DFT results

r²SCAN gives zinc-blende ZnS (F-43m, #216) a C33 of 108 GPa, a C44 of 51.1 GPa and a C66 of 51.1 GPa. Measurements on it find a C44 of 44.83 GPa (cubic, single crystal, 300 K, ultrasonic).

AM05 gives stannite SnZnCu2Se4 (remark: without LO-TO splitting) a highest Γ-point phonon frequency of 222 1/cm. Measurements on SnZnCu2Se4 (I-4) find a highest zone-centre phonon of 236 cm⁻¹ (powder, Raman).

B3LYP gives In3AgK2Se6 (C2/c, #15) a calculated band-gap energy of 2.2 eV.

vdW-DF3-opt2 predicts that rhombohedral CsGeBr3 (R3m) has a volume per atom of 34 Å³ per atom.

GGA-PBE gives Cr2FeO4 (Fd-3m, #227) a unit-cell edge length a of 8.378 Å. Experiment gives Cr2FeO4 (Fd-3m) a = 8.37 Å (H1_1 (spinel type), diffraction).

revPBE gives hcp Lu a volume per atom of 30 Å³ per atom. Measurements on it find a volume of 29.50 Å³/atom (diffraction).

GGA-PBEsol predicts that α-CaF2 has a top Γ-point phonon frequency ν_max with the long-range dipole-dipole (LO-TO) correction of 465 1/cm and a LO(Γ) frequency of 465 1/cm. In experiments on it, the zone-centre LO phonon is 475 cm⁻¹ (fluorite, 298 K).

PBE0 gives orthorhombic Ca2Ge a calculated smallest valence-to-conduction band separation at the same k-point of 1.34 eV.

BLYP predicts that rock-salt LiCl (Fm-3m, #225) has an isotropic modulus of rigidity of 16.4 GPa, an isotropic Young's modulus of 41.3 GPa, a ν_iso of 0.263, a C11 of 41.1 GPa, a C12 of 23.0 GPa and a C13 of 23.0 GPa. In experiments on it, the shear modulus is 19.23 GPa (rock salt, 295 K, Hill average of single-crystal constants, ultrasonic pulse), the Young's modulus is 47.97 GPa (NaCl structure, polycrystal, 298 K, Voigt-Reuss-Hill average of single-crystal constants, from single-crystal elastic constants), the Poisson's ratio is 0.245 (298 K), the C11 is 49.4 GPa (300 K) and the C12 is 22.8 GPa (rock-salt, single crystal, 298 K).

PBE+D3 gives GaBr3 (P2_1/c, #14) a unit-cell edge length a of 8.907 Å, a b lattice parameter of 5.591 Å, a length of lattice vector c of 10.992 Å and a unit-cell angle β of 107.68 degrees.

SCAN gives CsCl-type RuZr a unit-cell edge length a of 3.255 Å. Experiment gives it a = 3.253 Å (diffraction).

r²SCAN0 predicts that GaDy4SbS9 (Aea2, #41) has a unit-cell edge length a of 13.453 Å, a b lattice parameter of 13.816 Å and a length of lattice vector c of 14.064 Å. Experimentally, it has a = 13.476, b = 13.81, c = 14.011 Å (293 K, diffraction, on the paper's own axes).

r²SCAN+rVV10 gives Ba2BiInS5 (Cmc21) a unit-cell edge length a of 4.173 Å, a b lattice parameter of 18.319 Å and a length of lattice vector c of 12.796 Å. Measurements on Ba2BiInS5 (Cmc21) find a = 4.253, b = 18.252, c = 12.685 Å (293 K, diffraction, on the paper's own axes).

GGA-PBE gives AuCl3 (P2_1/c, #14) (remark: it relaxed far from the starting structure) a unit-cell edge length a of 7.077 Å, a b lattice parameter of 11.934 Å, a length of lattice vector c of 7.237 Å and a unit-cell angle β of 116.67 degrees. Measurements on it find a = 6.57, b = 11.04, c = 6.44 Å (X-ray cell quoted from Acta Cryst. 11, on the paper's own axes).

r²SCAN gives zincite (ZnO) an isotropic modulus of rigidity of 43.0 GPa, an isotropic Young's modulus of 118 GPa, a ν_iso of 0.369, a C11 of 211 GPa, a C13 of 112 GPa and a C33 of 221 GPa. Experimentally, it has a shear modulus of 44.2 GPa (zincite, polycrystal, 298 K, 99% dense, ultrasonic interferometry), a Young's modulus of 123.5 GPa (bulk reference value, conventional grain size), a Poisson's ratio of 0.358 (hexagonal, 293 K, polycrystal average from single-crystal data), a C11 of 209 GPa (bulk), a C13 of 104.6 GPa (bulk) and a C33 of 210.9 GPa (single crystal).

HSE06+D3 predicts that columbite-type Nb2NiO6 (remark: D3 may have made this false) has a calculated smallest valence-to-conduction band separation at the same k-point of 4.51 eV. Measurements on it find a band gap of 2.2 eV (columbite-type orthorhombic).

PET-MAD (a learned potential that was trained on r²SCAN), at its own relaxed structure and not DFT's predicts that TaCl5 (C2/m) has an E_form of -1.6 eV atom⁻¹. As measured, TaCl5 (C2/m) has a formation enthalpy of -859 kJ/mol (monoclinic, 298 K).

vdW-DF2 gives PbTlI3 (Cmcm, #63) an E_form of -0.8 eV atom⁻¹.

r²SCAN gives sphalerite-type CdTe (remark: without LO-TO splitting) a highest Γ-point phonon frequency of 136 1/cm. As measured, CdTe (F-43m) has a highest zone-centre phonon of 141 cm⁻¹ (Raman scattering).

HSE06+D3 predicts that calcite CaCO3 (R-3c) has a static relative permittivity of 8. As measured, it has a static permittivity of 8 (calcite, 300 K).

BEEF-vdW, with its ensemble's spread predicts that pyrite FeS2 (Pa-3, #205) has an E_form of -0.4 eV atom⁻¹. Experiment gives FeS2 (Pa-3) a formation enthalpy of -178.2 kJ/mol (pyrite, 298.15 K).

MS2 gives ferberite (FeWO4) (P2/c) an E_form of -1.9 eV atom⁻¹. In the lab, it shows a formation enthalpy of -1190 kJ/mol (298 K).

RPBE gives hexagonal P4O10 (R3c) an E_form of -1.8 eV atom⁻¹. Measurements on it find a formation enthalpy of -713.2 kcal/mol, or -2.209 eV/atom (hexagonal (H form), 298 K).

r²SCAN+D3 gives Heusler InMnCu2 a net magnetic moment μ of 1.0 Bohr magnetons per atom. Experiment gives InMnCu2 (Fm-3m) a saturation moment per atom of 1 μB (moment per Mn).

r²SCAN0 predicts that trirutile CoSb2O6 has a volume per atom of 11 Å³ per atom. In the lab, it shows a volume of 11.14 Å³/atom (diffraction).

B3LYP gives Cs3As (P63cm) a unit-cell edge length a of 11.298 Å and a length of lattice vector c of 11.563 Å. Experiment gives it a = 10.783, c = 11.147 Å (293 K, diffraction).

r²SCANh gives double perovskite WMgBa2O6 (Fm-3m, #225) (on the r2SCAN structure) a calculated smallest valence-to-conduction band separation at the same k-point of 4.18 eV.

GGA-PBE predicts that 1T-ZrS2 (P-3m1, #164) has an E_form of -1.6 eV atom⁻¹. As measured, it has a formation enthalpy of -135.3 kcal/mol (298 K).

revPBE+D3 predicts that β-GaS (P63/mmc) has a high-frequency dielectric constant of 6.65. As measured, it has an electronic permittivity of 5.3 (hexagonal, along c).

revPBE+D3 gives spinel CdTm2S4 (remark: 4f levels left out) a calculated band-gap energy of 1.2 eV. Experiment gives it a band gap of 2.4 eV (spinel).

BLYP gives rutile MnF2 (P42/mnm) an incompressibility of 81 GPa. When it is measured, the bulk modulus is 87.99 GPa (rutile, 298 K, adiabatic, Hill average from single-crystal elastic constants, resonance).

optB88-vdW gives KH (Fm-3m, #225) a calculated band-gap energy of 3.5 eV.